Task: estimate the PET-OMAD-S (machine-learned potential) result for Ti3CuAl2 (P3m1).
Answer: shear modulus (Hill average) 30.87 GPa, Young's modulus (Hill average) 83.48 GPa, elastic constant C11 118.6 GPa, elastic constant C12 70.59 GPa, elastic constant C13 76.30 GPa and elastic constant C33 183.9 GPa

Q: What does mBJ give for AgCl2Rb (P4/nmm)?
A: The calculated smallest direct gap is 4.237 eV.

Q: What does SevenNet-0 (machine-learned potential) give for AsO5Ta (P4/nmm)?
A: The shear modulus (Hill average) is 56.30 GPa, the Young's modulus (Hill average) is 145.9 GPa, the elastic constant C11 is 250.6 GPa, the elastic constant C12 is 70.72 GPa, the elastic constant C13 is 74.38 GPa and the elastic constant C33 is 156.4 GPa.

Experimentally, unstrained KNbO3 (Amm2) has an electronic permittivity of 4.69, a refractive index of 2.33 (at 633 nm) and a size of the birefringence of 0.1478 (single crystal).
Q: What does r2SCAN give for KNbO3 (P4mm) (+1% uniaxial strain along [001])?
A: The lowest optical phonon at the zone centre (negative if imaginary) is -95.79 cm⁻¹, the mean electronic relative permittivity is 4.980, the long-wavelength refractive index (mean over directions) is 2.232 and the birefringence (extraordinary less ordinary index) is -0.240.

Task: estimate the HSE06 result for BiLaO6Pt (P312).
Answer: volume 14.5 Å³/atom

Task: estimate the GLLB-SC result for Si5Sn (Imm2).
Answer: calculated smallest direct gap 0.914 eV

Q: What does HSE06 give for AgGa3As2S2 (P-4m2)?
A: The volume is 22.5 Å³/atom.

Task: estimate the SevenNet-l3i5 (machine-learned potential) result for Ba2Sc2P2N (I4/mmm).
Answer: lowest optical phonon at the zone centre (negative if imaginary) 58.53 cm⁻¹

Task: estimate the r2SCAN result for NaIr3B (P6/mmm).
Answer: formation energy -0.02 eV/atom

Q: What does AM05 give for AuSn2In (I4/mmm) (on the lattice of AuAg2In) (remark: doubtful)?
A: The mean Fermi velocity is 13.98 10⁵ m/s.

In the lab, BaTiO3 (tetragonal, P4mm) shows a smallest direct gap of 3.13 eV (single crystal, 298 K, from k^2 extrapolation, optical absorption edge).
Task: estimate the HSE06 result for BaTiO3 (R-3).
Answer: calculated smallest direct gap 5.288 eV

Q: What does r2SCAN give for AlIn3N4 (P-43m)?
A: The formation energy is -0.43 eV/atom.

Task: estimate the PBEsol result for VPd2Au (P4/mmm).
Answer: density of states within about 0.2 eV of the Fermi level 0.844 states/eV per atom, mean Fermi velocity 4.260 10⁵ m/s, shear modulus (Hill average) 64.70 GPa, Young's modulus (Hill average) 175.1 GPa, elastic constant C11 319.5 GPa and elastic constant C12 122.6 GPa

Task: estimate the r2SCAN result for Ga4PSb3 (Cm) (-2.4% biaxial strain in the (001) plane).
Answer: lattice constant a 15.28 Å, lattice constant b 4.103 Å, lattice constant c 7.319 Å, density 5.454 g/cm³, mean distance to the nearest neighbour 2.491 Å and shortest distance from Ga to its first shell of neighbours 2.398 Å

Task: estimate the LDA result for AuF4Mg (P2_1/c) (remark: without LO-TO splitting).
Answer: highest zone-center phonon frequency 502 cm-1

Task: estimate the PBEsol result for β-CoGa (at 6 GPa).
Answer: density of states within about 0.2 eV of the Fermi level 0.677 states/eV per atom, mean Fermi velocity 2.740 10⁵ m/s, shear modulus (Hill average) 84.04 GPa, Young's modulus (Hill average) 224.8 GPa, elastic constant C11 283.0 GPa and elastic constant C12 203.5 GPa

Task: estimate the r2SCAN result for Ga2Rh (I4/mcm) (remark: doubtful).
Answer: lowest optical phonon at the zone centre (negative if imaginary) 111.5 cm⁻¹

Q: What does HISS give for chalcopyrite lithium gallium selenide?
A: The hole mass (harmonic mean over directions) is 0.465 m_e, the shear modulus (Hill average) is 21.04 GPa, the Young's modulus (Hill average) is 54.14 GPa, the elastic constant C11 is 60.99 GPa, the elastic constant C12 is 26.30 GPa and the elastic constant C13 is 36.70 GPa.

Q: What does r2SCAN give for La2PdCuGe2 (P-6m2) (+0.8% uniaxial strain along [1-100])?
A: The mean transverse strain is -0.265 %.

Task: estimate the r²SCAN+D3(BJ)-ATM+SOC result for YZnSi (I41md).
Answer: volume 19.4 Å³/atom

Experiment gives unstrained Sr3V2O8 (R-3m) a band gap of 3.75 eV (powder, UV-vis diffuse reflectance).
Q: What does HSE06 give for Sr3V2O8 (R-3m) (-1.5% biaxial strain in the (10-10) plane)?
A: The calculated smallest direct gap is 5.495 eV.

Q: What does SCAN give for C2SiTa (P6_3mc)?
A: The density of states within about 0.2 eV of the Fermi level is 0.333 states/eV per atom.

Task: estimate the HSE06 result for PtRh3 (Pmm2).
Answer: calculated band gap 0.00 eV

Q: What does SevenNet-0 (machine-learned potential) give for Si3MoRu2 (P4/mmm)?
A: The highest zone-centre vibration of the computed cell is 339.9 cm⁻¹.